First-principles data

C2HfTa (space group R-3m, #166) was studied in SevenNet-l3i5 (machine-learned potential), where its cell volume per atom equals 11.8 Å3/atom. AlInO4Zn (space group R3m, #160) was studied in r²SCAN+rVV10, where its hole effective mass mh* harmonically averaged over directions equals 1.717 m₀. BaHf2O6Sr (space group P4/mmm, #123) (-2% biaxial strain in the (001) plane) was studied in PBEsol, where its computed lowest direct bandgap equals 3.876 eV. Within r²SCAN, Nb3Si4W (space group Pm, #6) (remark: doubtful: it includes the strain energy of another functional's geometry) is found to have an E_form of -0.40 eV atom⁻¹. BeSeTeZn (space group P3m1, #156) (+1.5% biaxial strain in the (0001) plane, other dimensions held) was studied in PBE+D3(BJ), where its strain energy Es equals 4.047 meV atom⁻¹ and its avg. in-plane stress (+ = tension) equals 2.128 GPa. NiSn2Zn (space group P-3m1, #164) (-2% biaxial strain in the (0001) plane) was studied in LDA (remark: without LO-TO splitting), where its top zone-centre optical mode equals 237 cm-1. GeN4SnZn2 (space group Pc, #7) (-0.75% uniaxial strain along [001]) was studied in PET-MAD-S 1.6 (machine-learned potential), where its cell volume per atom equals 12.4 Å3/atom. Cs2Zn3GeAs4 (space group C222) was studied in PBEsol, where its density equals 5.491 g/cc, its mean nearest-neighbour (NN) spacing equals 2.749 Å, its unit cell dimension a equals 5.802 Å, its b-axis lattice constant equals 15.01 Å, its unit cell dimension c equals 5.794 Å and its mean distance between the cesium site and the 20 closest atoms equals 3.995 Å. Within r²SCAN+D3(BJ), In2SeTe (space group R3m, #160) is found to have a computed band gap of 0.41 eV. Within GFN1-xTB (tight binding), zinc-blende BP (space group F-43m) (-3% uniaxial strain along [111]) is found to have a cell volume per atom of 11.7 Å3/atom. As measured, unstrained BP (F-43m) has a volume of 11.77 Å³/atom (diffraction). Within LDA, GaInO6Sc2 (space group P-6m2, #187) is found to have an E_form of -2.84 eV atom⁻¹. Ag2CuIn (space group P3m1, #156) (at 2 GPa) was studied in PBEsol, where its DOS near EF (about ±0.4 eV) equals 0.296 states/eV per atom. Within rSCAN, R8 Si (remark: doubtful: it includes the strain energy of another functional's geometry) is found to have a ΔE vs. the cubic diamond phase of 194.9 meV atom⁻¹. Within PBE, t-O2Zr is found to have a cell volume per atom of 11.6 Å3/atom. As measured, it has a volume of 11.16 Å³/atom (diffraction). wurtzite SeZn was studied in PBE, where its C33 equals 112.2 GPa and its C44 equals 22.55 GPa. Within GFN1-xTB (tight binding), β-Sn (space group I41/amd) is found to have a cell volume per atom of 22.2 Å3/atom. When it is measured, the volume is 27.06 Å³/atom (298 K, diffraction). ZrCo2 (space group Fd-3m) (+1% biaxial strain in the (001) plane) was studied in EAM (force field), where its strain energy Es equals 1.765 meV atom⁻¹ and its avg. in-plane stress (+ = tension) equals 2.009 GPa. Within GFN1-xTB (tight binding), Ge2Si (space group I-4m2, #119) (+2% biaxial strain in the (110) plane) is found to have a wavenumber of the lowest-lying optical phonon at the Brillouin zone centre (negative if imaginary) of 70.33 cm-1. Within r²SCAN, F6MgMnNa (space group C2/c, #15) is found to have a maximum atom-resolved spin moment of 3.740 Bohr magnetons. Within PBE, Ge2N4Si (space group Cc, #9) (-4.5% biaxial strain in the (010) plane, other dimensions held) is found to have a conduction-band effective mass of 0.51 m₀. epsilon-AuSn2 (+1.5% biaxial strain in the (001) plane) was studied in LDA, where its DOS near EF (about ±0.4 eV) equals 0.400 states/eV per atom. Within SevenNet-l3i5 (machine-learned potential), CdP4 (space group P2_1/c, #14) is found to have a bulk modulus K of 56 GPa. In3Pd3Sn2 (space group R3m, #160) (at 4 GPa) was studied in PET-MAD-S 1.6 (machine-learned potential), where its cell volume per atom equals 20.5 Å3/atom. In (space group I4_1/amd, #141) was studied in rev-vdW-DF2, where its computed band gap equals 0.00 eV. When In (I4/mmm) is measured, the band gap is 0 eV (a metal, no gap). γ-O8P2Zn3 (-1% uniaxial strain along [010]) was studied in PBEsol, where its cell volume per atom equals 12.3 Å3/atom. Experimentally, unstrained O8P2Zn3 (C2/c) has a volume of 12.80 Å³/atom (diffraction). Within PBEsol, MoTaN2 (space group P4/mmm) (remark: without LO-TO splitting) is found to have a top zone-centre optical mode of 481 cm-1. GdLiSe2 (space group R-3m, #166) was studied in RPBE+U, where its maximum atom-resolved spin moment equals 6.857 Bohr magnetons. Ba2O6TiZr (space group Pmm2, #25) (-3% biaxial strain in the (001) plane, other dimensions held) was studied in PBEsol (remark: doubtful), where its conduction-band effective mass equals 0.85 m₀. Within PBE, PbMgSSe (space group Pmm2) is found to have a bulk modulus K of 37 GPa. O5TaV (space group C2/m, #12) was studied in HSE03, where its computed lowest direct bandgap equals 2.642 eV. Within PBEsol, O9Pb3SnTi2 (space group Cmmm, #65) (remark: doubtful) is found to have a hole effective mass mh* harmonically averaged over directions of 0.489 m₀. C5NbTa4 (space group R-3m, #166) was studied in PET-MAD-S 1.6 (machine-learned potential), where its wavenumber of the lowest-lying optical phonon at the Brillouin zone centre (negative if imaginary) equals 75.01 cm-1.